Computed values

crystal  space group  system  theory  remark  result  expt.
BaAu<sub>3</sub>Si  P4/nmm, no. 129  -  PET-MAD-S 1.6 (machine-learned potential)  -  bulk elastic modulus 72 GPa  -
Sr<sub>2</sub>ZnWO<sub>6</sub>  I4/m, no. 87  K<sub>Sr</sub>, substitution level 1/6  HSE  doubtful  calculated widest band gap in the vicinity of the Fermi level 3.941 eV; total magnetic moment per cell 0.999 μB  -
MgSc2B6  P6/mmm  -  HSE  -  bulk elastic modulus 186 GPa  -
CoPt<sub>2</sub>Ni (100)  I4/mmm, no. 139  film 7.5 angstroms in thickness  GGA-PBEsol  -  density of states N(E) averaged over approximately E<sub>F</sub> ± 0.2 eV 1.470 states/eV per atom; spin polarization P close to the Fermi level -56.63 %; maximum local spin moment 2.039 μB  -
alpha-Bi<sub>2</sub>O<sub>3</sub>  P2<sub>1</sub>/c, no. 14  -  GGA-PBEsol  -  cell volume per atom 16.2 Å³/atom  volume = 16.47 Å³/atom (diffraction)
CaAg<sub>2</sub>Cu<sub>9</sub>  C2/m, no. 12  V<sub>Cu</sub> (q = 0) (site 2 of 3), 36 atoms/cell  HSE  -  density of states N(E) averaged over approximately E<sub>F</sub> ± 0.4 eV 0.256 states/eV per atom  -
Mg<sub>2</sub>MnSe<sub>3</sub>  Imm2, no. 44  -  PBEsol+DMFT  not the ground state  calculated E<sub>g</sub> 2.67 eV  -
Si<sub>4</sub>C<sub>3</sub>Sn (11-20)  R3m, no. 160  film 6.6 angstroms in thickness  GGA-PBEsol  -  electron work function 4.75 eV  -
La3BiIn4O12  Pm  -  revTPSS  doubtful: it includes the strain energy of another functional's geometry  mixing enthalpy with respect to Pnma LaInO<sub>3</sub> and Pnma BiInO<sub>3</sub> 1.567 meV per atom  -
pyrite-type GeN<sub>2</sub> (110)  -  film 8.3 angstroms in thickness  GGA-PBEsol  -  surface formation energy 2.48 J m-2  -
CaCo<sub>2</sub>Sn<sub>2</sub> (100)  I4/mmm, no. 139  film 4.2 angstroms in thickness  vdW-DF-cx+SOC  doubtful: it includes the strain energy of another functional's geometry  surface formation energy 1.16 J m-2  -
MgPt<sub>5</sub>Pd<sub>2</sub>  I4/mmm, no. 139  -  SevenNet-0 (machine-learned potential)  -  heat of formation -0.30 eV per atom  -
In3Ga3P2SbAs3  P1  -  r²SCAN  -  As–neighbour distance averaged over the 4 closest atoms 2.552 Å  -
Ti<sub>3</sub>Ru  P4/mmm, no. 123  Ta<sub>Ti</sub> (14-fold site), substitution level 1/24  r2SCAN+SOC  -  density of states N(E) averaged over approximately E<sub>F</sub> ± 0.4 eV 1.078 states/eV per atom  -
TaSe<sub>3</sub>  P2<sub>1</sub>/m, no. 11  Au<sub>Ta</sub> (site 1 of 2), substitution level 1/12  DFT-LDA  doubtful: it includes the strain energy of another functional's geometry  substitution energy 4.87 eV  -
Co<sub>3</sub>GaAl<sub>3</sub>  R-3m, no. 166  -  SevenNet-l3i5 (machine-learned potential)  -  heat of formation -0.54 eV per atom  -
CsNaSe  P4/nmm, no. 129  -  rev-vdW-DF2  -  calculated widest band gap in the vicinity of the Fermi level 1.949 eV; calculated occupied-unoccupied gap 1.949 eV  -
FrRb<sub>2</sub>Br<sub>3</sub> (10-10)  P-3m1, no. 164  film 17.1 angstroms in thickness  HSE  -  ionization potential 5.55 eV  -
SnSi<sub>2</sub>N<sub>4</sub>  Cc, no. 9  V<sub>Sn</sub> (q = 0), 28 atoms/cell  r²SCAN  -  average outward relaxation of the first-neighbor shell around the defect -0.086 Å; maximum displacement of a host atom from its unrelaxed position 0.318 Å  -
wurtzite-stannite Ag<sub>2</sub>HgSnS<sub>4</sub>  -  vanadium-on-tin substitution, substitution level 1/4  GGA-PBEsol  -  substitution energy -0.78 eV  -
Ga<sub>2</sub>Mg<sub>3</sub>Bi<sub>3</sub>  Fmmm, no. 69  -  PET-MAD-S 1.6 (machine-learned potential)  -  Hill-averaged shear modulus G<sub>H</sub> 13.71 GPa; Young's modulus (Voigt–Reuss–Hill average) 37.11 GPa; max. Γ phonon freq. (computed cell) 198.1 1/cm; Poisson's ratio (Voigt–Reuss–Hill average) 0.354; longitudinal wave speed c<sub>L</sub> in a polycrystal 2.929 km/s; polycrystalline transverse sound velocity 1.393 km/s  -
LiLuTe<sub>2</sub> (11-20)  P-3m1, no. 164  film 4.2 angstroms in thickness  HSEsol  -  ionization potential 6.21 eV  -
YWO<sub>4</sub> (010)  Cmmm, no. 65  film 3.4 angstroms in thickness  HSE  doubtful  electron work function 3.28 eV  -
NaN3  R-3m  (10-10) surface, 5.3 Å film  HSE  -  surface formation energy 0.41 J m-2  -